Calculated properties

With HISS, we obtain for Sn₂PbGeSe₂Te₂ [Pm] (-0.8% isotropic strain within the (001) plane) a calculated minimum direct band gap of 0.742 eV.
With SevenNet-l3i5 (machine-learned potential), we obtain for Sn₂GeSi [P-6m2] a VRH shear modulus G of 19.15 GPa, a Hill-averaged Young's modulus of 51.24 GPa, an elastic tensor component C11 of 78.73 GPa, an elastic tensor component C12 of 37.03 GPa, an elastic tensor component C13 of 38.78 GPa and an elastic tensor component C33 of 88.92 GPa.
Calculations on SnGe₅S₂Te₄ [Cm] (+1% [100] uniaxial strain) with r2SCAN yield a lattice constant a of 19.12 Å, a lattice parameter b of 4.102 Å, a c lattice constant of 8.765 Å, a D_calc of 5.408 g cm⁻³, an average nearest-neighbor distance ⟨dNN⟩ of 2.686 Å and a smallest first-neighbour distance of tellurium of 2.761 Å.
With PBEsol, we obtain for Ti4TaIr3 [I4/mmm] an elastic tensor component C33 of 363.8 GPa, an elastic tensor component C44 of 86.74 GPa, a ν_VRH of 0.341, an isotropic aggregate VP of 5.027 km/s, a polycrystalline transverse sound velocity of 2.466 km/s and an elastic-constant Debye temperature TD of 335.0 K.
With PBEsol, we obtain for MgScTiCSn [Pmmm] (+0.75% uniaxial strain along [010]) (remark: without LO-TO splitting) a maximum zone-center phonon frequency (no LO-TO splitting) of 590 cm-1.
With PBEsol, we obtain for AlScIn₂N₄ [R-3m] a lowest zone-center optical phonon frequency (negative if imaginary) of 93.62 cm-1, a mean electronic dielectric constant ε∞ of 8.404, a lattice thermal conductivity (κxx + κyy + κzz)/3 at room temperature of 7.050 W/(m K), a κL perpendicular to c at room temperature of 7.614 W/(m K), a c-axis lattice thermal conductivity at room temperature of 5.920 W/(m K) and an isotopically pure lattice thermal conductivity κ_pure at room temperature, averaged over x, y and z of 7.054 W/(m K).
With rev-vdW-DF2, we obtain for CuTlTe₂ [I-42d] (-1.5% biaxial strain in (001), no Poisson relaxation) a density of states within about 0.2 eV of the Fermi energy of 0.113 states/eV per atom.
With HISS, we obtain for Y₂AsBi [P4/nmm] a density of states within about 0.2 eV of the Fermi energy of 0.093 states/eV per atom.
With PBEsol+D3(BJ), we obtain for TlCl₂Br [Cm] (at p = 1.5 GPa) an average volume per atom of 25.7 Å^3/atom.
With HSE06, we obtain for wurtzite ZnO (-2.25% biaxial strain in (10-10), no Poisson relaxation) a calculated minimum direct band gap of 2.596 eV. Experiment gives unstrained ZnO (P63mc) a band gap of 3.37 eV (powder, 10 K, photoluminescence).
With LDA, we obtain for wurtzite CdS [P63mc] (+1% uniaxial strain along [1-100]) a calculated minimum direct band gap of 0.854 eV. As measured, unstrained CdS (P63mc) has a band gap of 2.4 eV (bulk).
With LDA, we obtain for W2RhC [P63/mmc] an average volume per atom of 12.6 Å^3/atom.
With MACE-MPA-0 (machine-learned potential), we obtain for Ti3ZnGa3Ge2 [P-62m] a lowest zone-center optical phonon frequency (negative if imaginary) of 77.98 cm-1.
With rev-vdW-DF2, we obtain for RuRhCdSn [F-43m] an average volume per atom of 16.4 Å^3/atom.
Calculations on N₃SO₂F [Cc] with r2SCAN+D3(BJ) yield a calculated minimum direct band gap of 4.989 eV.
With PET-MAD-S 1.6 (machine-learned potential), we obtain for TiRuCu₄ [F-43m] an isotropic aggregate VP of 5.638 km/s, a polycrystalline transverse sound velocity of 3.093 km/s and an elastic-constant Debye temperature TD of 443.1 K.
Calculations on Pd₂PtIn₃ [P-3m1] with BEEF-vdW (remark: without LO-TO splitting) yield a maximum zone-center phonon frequency (no LO-TO splitting) of 140 cm-1.
With r2SCAN, we obtain for SrNi2Zn3 [P6/mmm] an electrical resistivity at 300 K of 15.6 μΩ-cm.
Calculations on BaAuMg₂Si [I4mm] with PET-OMat-S (machine-learned potential) yield a lowest zone-center optical phonon frequency (negative if imaginary) of 79.56 cm-1.
Calculations on Na2LiInBr4Cl2 [P1] with PBEsol yield a static dielectric constant of 6.8.
Calculations on Ti₃Si [Pm-3n] with r2SCAN yield a lowest zone-center optical phonon frequency (negative if imaginary) of 167.4 cm-1.
With PBEsol+DMFT, we obtain for CoBiS [Pmn2₁] (+0.75% isotropic strain within the (010) plane) a maximum long-time d-shell magnetic moment in the paramagnetic phase of 0.182 μ_B, a max. d-shell μ_inst of 1.389 μ_B and a quasiparticle mass enhancement of 1.441.
Calculations on Mn₂CoGe [F-43m] (-3% isotropic strain within the (001) plane) with HISS (remark: doubtful: the run may have ended in a false, metastable or unconverged electronic or spin state) yield a net spin moment of 2.53 μB/atom. When unstrained Mn2CoGe (F-43m) is measured, the saturation moment per atom is 0.7475 μB (polycrystal, 5 K, SQUID).
Calculations on C₅Ge₂Si₃ [Imm2] with r2SCAN yield a D_calc of 3.891 g cm⁻³, an average nearest-neighbor distance ⟨dNN⟩ of 1.808 Å, a lattice constant a of 2.684 Å, a lattice parameter b of 3.028 Å and a C-site bond length averaged over the 4 nearest neighbours of 1.755 Å.